ordered Sn0.25Si0.75C (No. 215) | DFT-PBEsol | harmonic mean of the directional hole effective masses: 0.595 m₀ | arithmetic mean of the Voigt and Reuss shear moduli: 147.7 GPa | aggregate Young's modulus Y (VRH): 354.3 GPa | elastic stiffness coefficient c11: 331.6 GPa | elastic stiffness coefficient c12: 128.7 GPa
ordered In0.5Ga0.5S, two-dimensional crystal, -1.5% in-plane biaxial strain | HSE06@PBE (remark: doubtful) | electron affinity χ: 3.94 eV
Ni3PSn2Cl (No. 160) | PET-OMat-S (machine-learned potential) | formation energy from the elements: -0.30 eV atom⁻¹
orthorhombic chromium(III) vanadate (No. 63) | r2SCAN+rVV10 (remark: not the ground state) | net magnetic moment μ: 0.50 μ_B/atom
anatase titanium(IV) oxide (No. 141), external pressure of 12 GPa | GFN1-xTB (tight binding) | theoretical energy band gap: 1.65 eV; vs expt.: TiO2 (anatase, I41/amd) at ambient pressure: band gap = 3.2 eV
FePt (Pm-3m) | DFT-PBE (remark: not the ground state) | net magnetic moment μ: 1.73 μ_B/atom; vs expt.: FePt (P4/mmm): saturation moment per atom = 1.7 μB (magnetization)
3C-carborundum | SevenNet-0 (machine-learned potential) | incompressibility: 206 GPa; vs expt.: bulk modulus = 220 GPa (β)
Janus SnSSe (No. 156), (0001) in-plane biaxial strain of +1% | PBEsol+D3(BJ) | CBM effective mass: 0.25 m₀
CuC5N3H4S (No. 4), external pressure of 6 GPa | hybrid DFT (HSE06) | theoretical minimum vertical band gap: 2.348 eV
ZrTi3Si4 (Pmmm) | LAK | average DOS within approximately ±0.2 eV of the Fermi level: 0.479 states/eV per atom
InAlAsSb (R3m), -1.5% uniaxial strain along [0001], other dimensions held | DFT-PBE (remark: without LO-TO splitting) | ω_max(Γ): 339 cm-1
Lu2CrFeO6 (No. 14) | PBE+U | formation energy from the elements: -3.08 eV atom⁻¹
ordered Ga0.25Al0.75As (No. 38), (100)-plane biaxial strain: +2.4%, cell clamped out of plane | DFT-PBEsol | softest optical mode frequency at q = 0 (negative if unstable): 67.61 cm-1
BaSnTi2O6 (Amm2) | DFT (r2SCAN) | CBM effective mass: 0.96 m₀
CsCl-type BeCo | DFT-PBEsol | average volume per atom: 8.6 Å³/atom; vs expt.: volume = 8.85 Å³/atom (diffraction)
ordered Ga0.625Al0.375Se (No. 156), (0001)-plane biaxial strain: +3%, cell clamped out of plane | PBE+D2 | theoretical energy band gap: 0.66 eV
h-TiAl2 | DFT-PBE | average DOS within approximately ±0.2 eV of the Fermi level: 0.423 states/eV per atom
InGa2AsBi2 (No. 8), in the InAl2AsBi2 lattice | DFT-PBE (remark: doubtful) | average DOS within approximately ±0.2 eV of the Fermi level: 0.093 states/eV per atom
InGa3Se3S (No. 156), (0001) in-plane biaxial strain of +1% | PBE+D3(BJ) (remark: without LO-TO splitting) | ω_max(Γ): 306 cm-1
IrRuCo2 (No. 123) | SCAN | average DOS within approximately ±0.2 eV of the Fermi level: 1.223 states/eV per atom | mean magnitude of the group velocity on the Fermi surface: 3.597 10⁵ m/s | spin polarisation in the vicinity of the Fermi level: -8.94 % | largest atomic spin magnetic moment: 1.453 μ_B
SnGe7 (Cm) | DFT (LDA) | formation energy from the elements: 0.05 eV atom⁻¹
GeSiO4 (Cc) | MACE-MPA-0+D3(BJ) (machine-learned potential) | formation energy from the elements: -2.37 eV atom⁻¹
LiBeSb (No. 186) | DFT-PBEsol | formation energy from the elements: -0.27 eV atom⁻¹
TaSi5C6 (No. 156), (0001)-plane biaxial strain: +3%, cell clamped out of plane | r2SCAN+rVV10 | average DOS within approximately ±0.4 eV of the Fermi level: 0.147 states/eV per atom
PbHf3Se8 (Cmmm) | DFT-PBEsol | formation energy from the elements: -0.87 eV atom⁻¹
Fe3Pt2Pd3Ni4 (P2/m) | DFT (r2SCAN) | net magnetic moment μ: 1.24 μ_B/atom
BaCd2P2 (No. 164), (11-20) in-plane biaxial strain of +0.5% | PET-OMAD-S+D3(BJ) (machine-learned potential) | energy relative to the unstrained structure: 0.426 meV atom⁻¹ | average of the two in-plane principal stresses (tension taken as positive): 0.576 GPa
CoNi7Si3Ge (No. 6), uniaxial strain ε = +2.4% along [001] | DFT-PBEsol | average volume per atom: 10.9 Å³/atom
ordered Mg0.5Cd0.5Br2, two-dimensional crystal | DFT-PBE | ionization potential: 7.23 eV
In2AlP2As (No. 119) | DFT-PBEsol | formation energy from the elements: -0.30 eV atom⁻¹
lithium metaniobate (No. 12), uniaxial strain ε = -1.6% along [100] | DFT-PBEsol | harmonic mean of the directional hole effective masses: 1.428 m₀ | energy relative to the unstrained structure: 1.861 meV atom⁻¹ | uniaxial stress (+ tensile, − compressive): -2.756 GPa
Li2Cd4PtNi (No. 166) | DFT-PBE | average DOS within approximately ±0.2 eV of the Fermi level: 0.380 states/eV per atom